Calculated properties

[r²SCAN] O1 Sc2 Ti1 (P6_3/mmc, hexagonal): average volume per atom = 16.0 Å3/atom
[r²SCAN] Ge4 Li4 Y3 (Immm, orthorhombic): D(E) averaged from about 0.4 eV below to about 0.4 eV above E_F = 0.225 states/eV per atom, shear modulus (VRH average) = 52.21 GPa, E_Hill = 123.6 GPa, Poisson's ratio (Hill) = 0.183, isotropic aggregate V_P = 5.347 km s⁻¹, polycrystalline transverse sound velocity = 3.329 km s⁻¹
[r²SCAN] Al4 In1 P2 Sb3 (Imm2, orthorhombic): m_e* = 0.40 m₀
[EV93] Yb2H3Br (P-3m1) (remark: 4f levels left out): orientationally averaged effective hole mass (harmonic average) = 0.277 m₀
[HSE] Cu1 Np1 Te2 (P2_1/c, monoclinic): magnetic moment per atom = 1.00 Bohr magnetons per atom
[HSE] Cd2 Hg1 Se1 Te3 Zn1 (Pmm2, orthorhombic): calculated minimum direct band gap = 1.038 eV
[PBEsol+SOC] rutile VO2 (P42/mnm): D(E) averaged from about 0.2 eV below to about 0.2 eV above E_F = 0.507 states/eV per atom, maximum site-projected spin moment = 1.016 Bohr magnetons, maximum magnitude of the site-projected orbital moment = 0.022 Bohr magnetons
[SOGGA11-X] In2HfSe3 (P21/m): calculated VBM–CBM gap = 1.90 eV
[PET-OMat-S (machine-learned potential)] Cs1 Er1 S2 (P6_3/mmc, hexagonal) (remark: not the ground state): elastic modulus C44 = 21.45 GPa, Poisson's ratio (Hill) = 0.252, isotropic aggregate V_P = 3.779 km s⁻¹, polycrystalline transverse sound velocity = 2.177 km s⁻¹, Debye temperature from elastic wave velocities = 234.9 K
[MS-PBEl] α-V2O5 (Pmmn), +1.5% shear strain between [001] and [010]: orientationally averaged effective hole mass (harmonic average) = 2.600 m₀
[r²SCAN] PbZn5S4Te2 (R3): onset of the high-absorption region (α ≥ 10/μm) = 3.015 eV, 589 nm reflectivity = 23.48 %, n(589 nm) = 2.880, imaginary refractive index (589 nm) = 0.000, n(193 nm) = 2.035, imaginary refractive index (193 nm) = 2.124
[HISS] MnRu2Sb (Fm-3m): calculated VBM–CBM gap = 0.00 eV
[r²SCAN] Cd3 Ga3 Ge2 Pt1 (P-62m, hexagonal), pressurized to 3 GPa: a-axis length = 6.903 Å, c-axis lattice parameter = 4.021 Å, ρ_calc = 8.876 g/cm3, average distance from each atom to its closest neighbor = 2.679 Å, shortest Ga–neighbor distance in the first coordination shell = 2.638 Å, first-shell Ga bond distance (max.) = 3.161 Å
[OFR2] Ba1 P2 Ti1 (R-3m, rhombohedral), with the lattice vectors of BaHfP2: D(E) averaged from about 0.2 eV below to about 0.2 eV above E_F = 0.238 states/eV per atom, average v_F = 4.478 10⁵ m/s
[BLYP] H6 Rb2 Si1 (Fm-3m, cubic): m_e* = 0.47 m₀
[rVV10] C7H4NiO2S7 (C2/c), at 2 GPa: average volume per atom = 13.6 Å3/atom; vs measured: C7H4NiO2S7 (C2/c) at ambient pressure: volume = 15.38 Å³/atom (diffraction)
[DD-r²SCANH] O7 Ti2 Tl2 (C2/m, monoclinic): calculated minimum direct band gap = 3.786 eV
[MACE-MPA-0 (machine-learned potential)] Mg2 Pb1 Se4 Sn1 (Pmm2, orthorhombic): E_f = -0.82 eV/atom
[PBEsol+DMFT] Cu1 Ni1 O2 (I4_122, tetragonal), ε_biax = +1% in the (100) plane: largest screened d-shell local moment in the paramagnetic phase = 1.802 Bohr magnetons, largest instantaneous d-electron local moment = 1.857 Bohr magnetons
[PBEsol+DMFT] Mo1 O2 (C2/m, monoclinic): largest screened d-shell local moment in the paramagnetic phase = 2.046 Bohr magnetons, largest instantaneous d-electron local moment = 2.426 Bohr magnetons
[HSEsol] Al5 Bi4 In1 P2 (Cm, monoclinic): calculated VBM–CBM gap = 0.00 eV
[PET-OMAD-S (machine-learned potential)] Ag1 Cu4 Ru2 (R3m, rhombohedral), under biaxial strain of +2.25% in the (0001) plane, other dimensions fixed: strain-induced change in total energy = 17.76 meV per atom, average in-plane stress (tensile positive) = 9.239 GPa
[r²SCAN+rVV10] BaCa3Rh6Cu2 (R3m): E_f = -0.30 eV/atom
[mBEEF] Al2 Ge2 O7 (C2/c, monoclinic) (remark: doubtful: it includes the strain energy of another functional's geometry): E_f = -2.56 eV/atom
[GGA-PBEsol] Gd1 O2 (C2/m, monoclinic): shear modulus (VRH average) = 56.22 GPa, E_Hill = 149.8 GPa, maximum site-projected spin moment = 6.849 Bohr magnetons, Poisson's ratio (Hill) = 0.332, isotropic aggregate V_P = 5.303 km s⁻¹, polycrystalline transverse sound velocity = 2.657 km s⁻¹
[GGA-PBEsol] Na1 Nb1 O3 (P4mm, tetragonal), +1.8% [001]/[110] shear strain (remark: doubtful): orientationally averaged effective hole mass (harmonic average) = 1.590 m₀
[MACE-MPA-0 (machine-learned potential)] Au1 Pd2 Sn1 (P4/mmm, tetragonal): elastic modulus C44 = 32.64 GPa, Poisson's ratio (Hill) = 0.385, isotropic aggregate V_P = 3.645 km s⁻¹, polycrystalline transverse sound velocity = 1.579 km s⁻¹, Debye temperature from elastic wave velocities = 204.3 K
[GGA-PBEsol] chalcopyrite CdSnP2 (I-42d), +5.4% shear strain between [110] and [001] (remark: doubtful: the gap is so narrow that the bands may be inverted): m_e* = 0.04 m₀; vs measured: unstrained CdSnP2 (chalcopyrite, I-42d): electron mass = 0.036 m_e (300 K)
[HSE] Co2 O6 Sb1 (P-31m, trigonal): magnetic moment per atom = 0.11 Bohr magnetons per atom
[PET-OMat-S (machine-learned potential)] F6 Ni1 Rh1 (P312, trigonal): shear modulus (VRH average) = 35.15 GPa, E_Hill = 89.63 GPa, elastic modulus C11 = 99.51 GPa, elastic modulus C12 = 41.77 GPa, elastic modulus C13 = 50.28 GPa, elastic modulus C33 = 117.6 GPa
[GGA-PBEsol] Co1 Pd1 Sn6 (R-3, rhombohedral): average volume per atom = 23.2 Å3/atom
[TM] Cl6 Mg2 Pb1 (P-31m, trigonal), ε_biax = -1.5% in the (0001) plane: m_e* = 0.90 m₀